Calculated properties

| compound | space group | functional | volume [Å³/atom] | measured |
|---|---|---|---|---|
| Mn2Ni5Ge | P4/mmm | r2SCAN | 11.6 | - |
| magnesium sulfite (MgSO3) | Pnma | r2SCAN | 10.8 | - |
| HfCu4Be | R3m | r2SCAN | 12.4 | - |
| Zn2GeS4 | I-42m | B3LYP | 22.8 | - |
| NiCoO3 | R-3 | r2SCAN | 8.7 | - |
| MgTiN2 | R-3m | HSE06 | 9.7 | - |
| Ti3Ge7O20 | Cmmm | r2SCAN | 9.7 | - |
| Na3BiO4 | P2/c | HSE06 | 13.0 | volume = 13.08 Å³/atom (diffraction) |
| 1T-niobium diselenide | - | r²SCAN+rVV10 | 22.0 | NbSe2 (P-6m2): volume = 22.24 Å³/atom (diffraction) |
| barium orthovanadate (Ba3V2O8) | R-3m | r2SCAN | 15.9 | volume = 15.79 Å³/atom (diffraction) |
| InS | Pnnm | r2SCAN | 24.8 | volume = 23.29 Å³/atom (diffraction) |
| Na2HgGeTe4 | I-42m | r2SCAN | 30.4 | - |
| La3CS2 | Fddd | r2SCAN | 24.2 | - |
| Zr8Sn | I4/mmm | r2SCAN | 22.9 | - |
| Nb2O2(Se2O5)(SeO3)2 | Pc | r²SCAN+rVV10 | 14.1 | - |
| Sb2O3 | Pccn | HSE06+D3 | 15.8 | volume = 16.50 Å³/atom (diffraction) |